With DFT-LDA, we obtain for Al2GaIn3P6 (No. 156) a shear sound speed (polycrystalline) of 3.172 km/s and a Debye temperature from elastic wave velocities of 373.5 K.

Calculations on ordered PbS0.5Se0.25Te0.25 (No. 65) (-1% [010] uniaxial strain) with DFT (PBE) (remark: doubtful: the gap is so narrow that the bands may be crossed or inverted) yield a theoretical band-gap energy of 0.11 eV.

With DFT (PBEsol), we obtain for Ga2PAs (P3m1) (+3% biaxial strain in the (0001) plane) an energy relative to the unstrained structure of 19.35 meV per atom and an average of the two in-plane principal stresses (tension taken as positive) of 4.729 GPa.

With GW (G0W0@PBE), we obtain for SrHF (F-43m) (+1.5% biaxial strain in the (001) plane, other dimensions held) a theoretical band-gap energy of 7.37 eV.

With PET-OMAD-S (machine-learned potential), we obtain for cadmium antimonide (CdSb) (No. 225) a V/N of 25.9 A^3/atom. Experiment gives CdSb (Pbca) a volume of 28.46 Å³/atom (diffraction).

Calculations on Sn (Pm-3m) with DFT (PBEsol) yield a bulk modulus of 56 GPa. Experimentally, Sn (I41/amd) has a bulk modulus of 53 GPa.

Calculations on SnSe (P63/mmc) with DFT (PBE) yield a lowest ω_opt(Γ) (< 0 if imaginary) of -68.08 cm^-1.

Calculations on theta-aluminum oxide (+2% biaxial (001) strain at constant perpendicular cell length) with DFT (PBE) yield a directionally averaged hole effective mass (harmonic mean) of 5.186 m₀, an energy relative to the unstrained structure of 9.888 meV per atom and an average of the two in-plane principal stresses (tension taken as positive) of 8.289 GPa.

Calculations on ReWS2Te2 (No. 187) with rev-vdW-DF2 yield a V/N of 21.3 A^3/atom.

With DFT-LDA, we obtain for Al3B5N8 (No. 25) a V/N of 9.7 A^3/atom.

With SevenNet-0+D3(BJ) (machine-learned potential), we obtain for SnMgO2 (No. 99) (at 2 gigapascals) a V/N of 14.8 A^3/atom.

With DFT (PBE), we obtain for Ga2Ni2FeLu12 (No. 139) an E_f of -0.30 eV/atom.